Computed values

- N5Ti3V2 in Immm: PET-MAD-S 1.6 (machine-learned potential) VRH shear modulus G 130.9 GPa, Young's modulus (Voigt–Reuss–Hill average) 339.1 GPa, Poisson's ratio (Voigt–Reuss–Hill average) 0.296, longitudinal sound speed in the polycrystalline material 8.886 km s⁻¹, aggregate shear-wave velocity VS 4.787 km s⁻¹, Debye temperature (elastic) 760.0 K
- O7Pb3Zr2 in I4/mmm: PBEsol average volume per atom 14.9 Å3/atom
- Nb2O5 in Cmmm, +2% [001] uniaxial strain: PBEsol harmonic average of the effective mass of holes over crystal directions 2.107 m_0, strain-induced change in total energy 10.51 meV/atom, uniaxial stress σ (positive in tension) 12.02 GPa
- AlW in P3m1: PBE DOS within ~0.2 eV of EF 0.648 states/eV per atom
- Ge2Hf3N8Si in Pm: PET-OMat-S (machine-learned potential) lowest optical phonon frequency at Γ (imaginary shown as negative) -158.6 cm-1
- anosovite-type N5Ta3: HSE06@PBE calculated VBM–CBM gap 2.42 eV
- Sc5YN6 in C2/m: r2SCAN mass density 4.577 g cm⁻³, mean nearest-neighbour (NN) spacing 2.233 Å, cell length a 14.12 Å, b-axis length 3.239 Å, c 6.484 Å, conventional-cell β 103.3 °
- CdMoO6Te, sheet, uniaxial ΔL/L0 = +3% along the in-plane direction orthogonal to a shortest lattice vector: PBE0@PBE electron affinity 3.95 eV
- FeGaI2O2, sheet: PBE+U magnetic moment per atom 0.00 μB per atom
- B2 AuMg in Pm-3m: PBE B0 82 GPa
- ordered Mg0.5Zn0.5O in R-3m, -1% [0001] uniaxial strain: HSE06@PBE calculated VBM–CBM gap 4.53 eV [lab value: Mg0.5Zn0.5O (alloy, P63mc): band gap 4.5 eV (film)]
- BaO9Ti2V2 in Pmmn: PBE+U largest atomic spin magnetic moment 1.140 Bohr magnetons